Within PBEsol, the (11-20) surface of NiP2O6 [P-31m] (9.0 Å film) (remark: not the ground state) is found to have a net magnetic moment μ of 0.2 Bohr magnetons per atom.
The (11-20) surface of PbHCl [P63/mmc] (5.9 Å film) was studied in PBEsol, where its ionization potential equals 4.2 eV.
Within PBEsol, Co$_2$PtPdSi$_4$ [Pm, no. 6] is found to have a unit-cell edge length a of 5.241 Å, a lattice constant b of 3.394 Å and a unit-cell edge length c of 5.860 Å.
A (010)-oriented surface of Ge$_2$SeTe [Cm, no. 8] (10.1 Å slab) was studied in PBEsol, where its ionization potential equals 4.7 eV.
Within HSE06@PBE, Sr$_2$Br$_2$ClI [P3m1, no. 156] is found to have a computed energy gap of 4.0 eV.
Within MACE-MPA-0 (machine-learned potential), Lu$_2$LaYB$_{16}$ [Pm, no. 6] is found to have a Hill shear modulus of 123.0 GPa, a Young's modulus E in the Hill approximation of 302.9 GPa, a frequency of the highest optical mode at Γ in the computed cell of 1186 cm⁻¹ and a mixing enthalpy with respect to Pmc21 LuLaB$_8$ and Pmc21 LuYB$_8$ of 2.592 meV per atom.
Within PBE0@PBE, a (11$\bar{2}$0)-oriented surface of NaSnP [P6$_3$mc, no. 186] (7.9 Å slab) is found to have a computed energy gap of 2.2 eV. When bulk NaSnP (P63mc) is measured, the band gap is 0.95 eV (powder, diffuse reflectance).
Within PBE, InAlO3 [R3c] is found to have an electron effective mass m* of 0.27 m0.
Ba$_3$CdO$_4$ [Pm$\bar{3}$m, no. 221] was studied in PBE, where its formation energy from the elements equals -2.0 eV per atom.
The (110) surface of CsCl-type CsBr [Pm-3m] (15.0 Å film) was studied in HSE06@PBE, where its ionization potential equals 6.1 eV. In experiments on CsBr (Pm-3m), the ionisation energy is 7.29 eV (photoelectric threshold).
The (110) surface of Fe3Ni2 [C2/m] (3.7 Å film) was studied in PBEsol, where its DOS near E$_F$ (about ±0.2 eV) equals 1.085 states/eV per atom, its spin polarization near E$_F$ equals -65.60 % and its maximum atom-resolved spin moment equals 2.762 μB.
The (001) surface of rock-salt CdS [Fm-3m] (13.6 Å film) was studied in PET-OMat-S+D3(BJ) (machine-learned potential), where its surface energy γ equals 0.6 J m⁻².
Within revTPSS, a (110)-oriented surface of zinc-blende hafnium carbide [F$\bar{4}$3m, no. 216] (10.7 Å slab) is found to have an ionization potential of 3.1 eV.
Neutral antisite silicon on the cobalt sublattice (Si$_{\mathrm{Co}}$) in CoNiSi$_4$ [P4/mmm, no. 123] (biaxially strained by -1% in the (001) plane, supercell of 24 atoms, pure-element chemical potentials) was studied in LDA (remark: doubtful: it includes the strain energy of another functional's geometry), where its energy of formation equals 3.6 eV.
A neutral C interstitial in Mo2N [P63/mmc] (24-atom cell) was studied in PBE, where its greatest distance moved by any host atom equals 0.056 Å.
diamond-cubic Ge [Fd-3m] was studied in LDA, where its volume equals 22 Å^3/atom. Measurements on it find a volume of 22.63 Å³/atom (298 K, diffraction).